manganese carbodiimide (#166) was studied in HSE, where its computed band gap equals 3.33 eV. Measurements on MnCN2 (R-3m) find a band gap of 3.4 eV (powder, 295 K, N K-edge X-ray emission and absorption).
alpha-arsenic triselenide was studied in HSE, where its computed band gap equals 2.00 eV. In the lab, As2Se3 (P21/c) shows an optical gap of 2.0 eV (monoclinic, single crystal, 10 K, direct-transition fit to absorption edge).
rubidium aluminum molybdate (#147) was studied in HSE, where its computed band gap equals 5.60 eV.
Within HSE, ZnIn2I4 (#4) is found to have a computed band gap of 2.79 eV.
Within r²SCAN+rVV10, CsMoTc2As3 (#11) is found to have a computed band gap of 0.07 eV.
Within HSE, TlBa3InO5Cl2 (#107) is found to have a computed band gap of 0.75 eV.
Within r²SCAN, CsRbCl2 (#166) is found to have a computed band gap of 5.50 eV.
Rh3CuGa2 (#164) was studied in GGA-PBEsol, where its computed band gap equals 0.00 eV.
LiLuO2 (#61) was studied in HSE, where its computed band gap equals 6.26 eV.
RbTlBr3 (#12) was studied in HSE, where its computed band gap equals 2.41 eV.
beta-cobalt oxyhydroxide was studied in HSE, where its computed band gap equals 4.06 eV.
TlSr2TaO6 (#87) was studied in DD-r²SCANH with spin-orbit coupling, where its computed band gap equals 4.64 eV.
Cs3Mn2O6 (#160) was studied in r²SCAN+U, where its computed band gap equals 0.49 eV.
Within r²SCAN, K2MnCl2F4 (#139) is found to have a computed band gap of 2.40 eV.
potassium pentafluoroaluminate (#123) was studied in HSE, where its computed band gap equals 8.78 eV.
LiPdHg2Bi2 (#22) was studied in GGA-PBE, where its computed band gap equals 0.00 eV.
Within HSE, BaSrCe2O6 (#11) is found to have a computed band gap of 4.17 eV.
GePN3 (#4) was studied in r²SCAN, where its computed band gap equals 4.43 eV.
Ga2BiSb (#160) was studied in GGA-PBE, where its computed band gap equals 0.00 eV.
Within HSE, Tl4(CO3)Cl2 (#38) is found to have a computed band gap of 2.80 eV.
RaBaTi2Se6 (Pmc21) (no spin) was studied in HSEsol, where its computed band gap equals 0.42 eV.
Within HSE, chromium(III) sulfide (#167) is found to have a computed band gap of 1.49 eV. As measured, Cr2S3 (phase not stated) has a band gap of 0.9 eV (n-type).
RbCaBi (Pnma) was studied in HSE, where its computed band gap equals 1.32 eV.
Within HSE, Ca2PBr (#166) is found to have a computed band gap of 2.30 eV.